DFT results

Cu_Mo in lanthanum molybdenum oxide La₂MoO₆ (I4₁/acd, No. 142) (1 in 4) was studied in HSE06, where its theoretical largest eigenvalue gap in the neighborhood of the Fermi level equals 2.598 eV, its theoretical occupied-unoccupied gap equals 0.716 eV, its total spin moment per cell equals 1 μB and its maximum local spin moment equals 0.902 μB. When La2MoO6 (I41/acd) is measured, the optical gap is 3.65 eV (at an unstated temperature, by reflection spectroscopy, on a powder).
Within PBEsol, a (100)-oriented slab of V-Rh compound V₄Rh₅ (about 8 Å thick ({110} on the underlying cubic axes), with Ir for the outermost Rh) is found to have a mean NN distance of 2.485 Å, a separation of the outermost nuclei along the surface normal of 6.634 Å and a distance from a substituted site to the nearest host atom in the film of 2.384 Å.
In_Au (site 2 of 3) in Ba-Au compound BaAu₁₂ (C2/m, No. 12) (1 in 24) was studied in HSE06, where its substitution energy E_sub equals -0.5 eV.
Within r2SCAN, the silver tin selenide Ag₅SnSe₆ (C2/m, No. 12) is found to have an a-axis lattice constant of 6.930 Å, a lattice parameter b of 11.69 Å and a length of lattice vector c of 6.892 Å.
Within rev-vdW-DF2, neutral Sn_Pd (11-fold site) in palladium tin selenide Pd₅SnSe (P4/mmm, No. 123) (28-atom cell, from the pure elements) (remark: doubtful: it includes the strain energy of another functional's geometry) is found to have a formation energy of 1.3 eV.
Nb6MoMn (Cmmm) was studied in PBEsol, where its V/N equals 16 Å³/atom.
The (1 1 0) facet of Mg-Sc-Ni compound MgSc₂Ni (P4/mmm, No. 123) (6.8 Å film) was studied in HSE06, where its work function φ equals 3.4 eV.
Within PBEsol, the (110) surface of TaO (Pm-3m) (9.9 Å film) is found to have a surface energy of 3.0 J/m².